Simulation summary

Within r²SCAN, Fe$_3$AlInSi$_3$ in P-1, No. 2 (-2% (001) biaxial strain) (remark: doubtful: two programs disagree under PBEsol) is found to have a strain energy of 12.04 meV atom⁻¹.

Within r²SCAN, Sr$_6$CTeCl$_6$ in P4/mmm, No. 123 is found to have a formation energy per atom of -1.99 eV atom⁻¹.

Measurements on unstrained V2O5 (Pmmn) find a smallest direct gap of 2.3 eV (powder, diffuse reflectance). α-V2O5 in Pmmn (+1.5% shear strain between [010] and [001]) was studied in HSE06 (remark: doubtful: it relaxed to a cell whose proportions differ from the given one's by over 8%), where its calculated minimum vertical band gap equals 4.019 eV, its strain energy equals 0.204 meV atom⁻¹ and its shearing stress equals 0.317 GPa.

Within PBEsol, Nb2WReS8 in Pmm2 is found to have a calculated energy band gap of 0.00 eV.